Calculated properties

rhombohedral KBrCl<sub>2</sub> (space group R-3m, rhombohedral), [1-100]–[0001] shear strain: +1.5% by PBEsol0 => calculated VBM–CBM gap 4.58 eV
Mg3ZrTi2N6 (space group C2/m) by HSE06 => calculated VBM–CBM gap 1.54 eV
cubic strontium cadmium hydride (Sr<sub>2</sub>CdH<sub>6</sub>) (space group Fm-3m, cubic) by evGW0@r2SCAN => calculated VBM–CBM gap 2.87 eV
cubic Pd (space group Fm-3m, cubic), +2.4% uniaxial strain parallel to [110] by LDA (VWN) => calculated VBM–CBM gap 0.00 eV [expt.: unstrained Pd (Fm-3m): band gap = 0 eV (a metal, no gap)]
rhombohedral Te (space group R-3, rhombohedral) by r2SCAN+D3(BJ) => calculated VBM–CBM gap 1.12 eV [expt.: Te (P3221): band gap = 0.33 eV]
monoclinic potassium sodium gold carbide (K<sub>2</sub>NaAu<sub>3</sub>C<sub>6</sub>) (space group C2/m, monoclinic) by r²SCAN => calculated VBM–CBM gap 1.85 eV
tetragonal silver copper thallium telluride (AgCuTl<sub>2</sub>Te<sub>4</sub>) (space group I-4, tetragonal), in the AgCuIn<sub>2</sub>Te<sub>4</sub> lattice by LDA => calculated VBM–CBM gap 0.00 eV
orthorhombic Ge<sub>8</sub>SiC (space group Imm2, orthorhombic), -3.6% biaxial strain parallel to (001), zero out-of-plane strain by vdW-DF-C09 => calculated VBM–CBM gap 0.00 eV
tetragonal SrCaRu<sub>2</sub>SiGe (space group P4mm, tetragonal) by HSEsol => calculated VBM–CBM gap 0.00 eV
In4P3Sb (space group Amm2), -0.75% biaxial strain in the (100) plane by HSE06 => calculated VBM–CBM gap 0.23 eV
cubic Pb<sub>4</sub>GeSn<sub>3</sub> (space group P-43m, cubic) by HSE06 => calculated VBM–CBM gap 0.00 eV
tetragonal tin silicide (SnSi<sub>2</sub>) (space group I-4m2, tetragonal) by PBEsol => calculated VBM–CBM gap 0.16 eV